DFT results

DFT (PBEsol) run on ordered Nb₃Mo₀.₅W₁.₅ in Amm2, No. 38 finished: cell volume per atom = 17 Å3/atom
evGW0@r2SCAN run on ordered Na₀.₈K₀.₂I in Immm, No. 71 finished: calculated Eg (direct) = 6.153 eV
HISS run on Ti2Si in P63/mmc finished: calculated band-gap energy = 0.0 eV
DFT (PBEsol) run on Y₂Co₂In in Immm, No. 71 finished: lowest zone-center optical phonon frequency (negative if imaginary) = 117.2 cm⁻¹
DFT (PBEsol) run on Ti2N2O in I4/mmm finished: calculated Eg (direct) = 0.946 eV
DFT (r2SCAN) run on CaIn₂PbBr₆ in R3, No. 146, uniaxially strained by +1.5% along [0001] finished: elastic strain energy = 0.242 meV atom⁻¹, σ (uniaxial, tension positive) = 0.142 GPa
DFT (r2SCAN) run on VMo2N3 in R32 finished: B0 = 366 GPa
PET-OMat-S (machine-learned potential) run on IrPtGe in F-43m finished: GH = 69.37 GPa, Hill Young's modulus EH = 186.4 GPa, elastic stiffness coefficient c11 = 354.6 GPa, elastic stiffness coefficient c12 = 121.0 GPa, elastic stiffness coefficient c44 = 48.27 GPa, isotropic Poisson ratio (VRH) = 0.344
DFT (PBEsol) run on VTa₃CN₃ in P3m1, No. 156 (remark: without LO-TO splitting) finished: maximum zone-center phonon frequency (no LO-TO splitting) = 693 cm⁻¹
MACE-MPA-0 (machine-learned potential) run on spinel CuGa2O4 in Fd-3m finished: ω_max(Γ) of the simulation cell = 577.0 cm⁻¹
DFT (r2SCAN) run on Ga₃AlBAs₅ in Imm2, No. 44 finished: longitudinal sound velocity vl (polycrystalline) = 5.549 km/s, transverse sound velocity vt of the polycrystalline aggregate = 3.275 km/s, ΘD (elastic) = 392.4 K
DFT (PBEsol) run on CsErS2 in R-3m, +1.2% biaxial strain in the (0001) plane finished: unit-cell edge length a = 4.087 Å, c = 23.37 Å, mass density = 5.367 g/cm³, mean distance to the closest neighbouring atom = 2.915 Å, shortest Cs–neighbor distance in the first coordination shell = 3.440 Å, largest Cs–ligand distance in the first coordination shell = 3.440 Å; vs observed: unstrained CsErS2 (R-3m): a = 4.039, c = 24.017 Å